First-principles data

Within PBEsol+DMFT, PtAl2Fe9 (P-3m1) is found to have a calculated band-gap energy of 0.0 eV.
Within hybrid DFT (HSE06), WVB4 (Pmmm) (uniaxial strain ∥ [100]: -2%) is found to have a calculated band-gap energy of 0.0 eV.
Within hybrid DFT (HSE06), ZnBeGe2As4 (I-42m) is found to have a calculated band-gap energy of 0.5 eV.
Within DD-PBE0, Li6PO5I (F-43m) (+3% biaxial strain parallel to (001)) is found to have a calculated band-gap energy of 7.9 eV.
Within r2SCAN+D4, C22H24S2 (P-1) (at a pressure of 0.5 GPa) is found to have a calculated band-gap energy of 2.8 eV.
Mn2HfP2 (I4/mmm) was studied in PBEsol+SOC, where its calculated band-gap energy equals 0.0 eV.
C3H9ClSi (P21/m) (at 0.5 GPa) was studied in DD-RSH-CAM, where its calculated band-gap energy equals 9.8 eV.
Within DFT (r2SCAN), InNa2H5 (P4/mmm) is found to have a calculated band-gap energy of 1.0 eV.
Pd3Cu7 (C2/m) (+2.4% uniaxial strain along [001], other dimensions held) was studied in hybrid DFT (HSE06), where its calculated band-gap energy equals 0.0 eV.
Mo2Co2Nb3 (R-3m) was studied in HISS, where its calculated band-gap energy equals 0.0 eV.
Within AM05, ZnPbTe2 (R-3m) (at a pressure of 0.5 GPa) is found to have a calculated band-gap energy of 0.0 eV.
Within OFR2, Nb2Ti2Si3 (R-3m) is found to have a calculated band-gap energy of 0.0 eV.
Within DFT (LDA), AlZn2Ti5 (I4/mmm) is found to have a calculated band-gap energy of 0.0 eV.
BaSr2Sc4O9 (R-3m) was studied in RS-DDH, where its calculated band-gap energy equals 4.6 eV.
Within hybrid DFT (HSE06), Sc3Co2Ag3 (P-62m) is found to have a calculated band-gap energy of 0.0 eV.
Within PBEsol+U, V2SrCaO6 (I-42m) (at a pressure of 4 GPa) is found to have a calculated band-gap energy of 0.0 eV.
Within hybrid DFT (HSE06), Al3B3P4As2 (P3m1) is found to have a calculated band-gap energy of 0.9 eV.
Within ωB97X, ZrSnPtS6 (P3m1) (+1% biaxial strain in the (0001) plane) is found to have a calculated band-gap energy of 5.8 eV.
Within HSEsol, Au6MnTi (C2/m) is found to have a calculated band-gap energy of 0.0 eV.
WTa3Te8 (P-6m2) (at 4 GPa) was studied in optB88-vdW, where its calculated band-gap energy equals 0.0 eV.
Mn3FeCo2Ni6 (Pmm2) (+1% biaxial strain in the (001) plane) was studied in hybrid DFT (HSE06), where its calculated band-gap energy equals 0.0 eV.
Within optPBE-vdW, ordered IrI2.5Br0.5 (Cm) is found to have a calculated band-gap energy of 1.1 eV.
Ga2Li2S3Te (C2) was studied in hybrid DFT (HSE06), where its calculated band-gap energy equals 3.5 eV.
Within M06-SX, lead sulfide (P21/m) (at the lattice parameters of SnS) is found to have a calculated band-gap energy of 1.4 eV. Experimentally, unstrained PbS (Fm-3m) has a band gap of 0.42 eV (300 K).
Sc2LuY3O9 (P3m1) was studied in hybrid DFT (HSE06), where its calculated band-gap energy equals 4.9 eV.
WVGe4 (C2/m) (-2.4% biaxial strain parallel to (100)) was studied in DFT (LDA), where its calculated band-gap energy equals 0.0 eV.
PbGe3C2 (P3m1) (-2.25% biaxial strain in the (11-20) plane) was studied in hybrid DFT (HSE06), where its calculated band-gap energy equals 0.0 eV.
Ti4AlSiC2 (P-6m2) was studied in HISS, where its calculated band-gap energy equals 0.0 eV.
AuPd2Te6 (P-31m) was studied in DFT (PBEsol), where its calculated band-gap energy equals 0.0 eV.
Hf3S5Se (Cm) ([010]–[100] shear strain: +0.75%) was studied in HSE06+D3, where its calculated band-gap energy equals 1.7 eV. In the lab, unstrained Hf3S5Se (alloy, P-3m1) shows a band gap of 1.73 eV (300 K, optical absorption edge).
Within BEEF-vdW, ZnCdLa2Sb2O2 (P-4m2) is found to have a calculated band-gap energy of 0.4 eV.
Within MS-B86bl, tin sesquiselenide (R-3m) is found to have a calculated band-gap energy of 0.0 eV.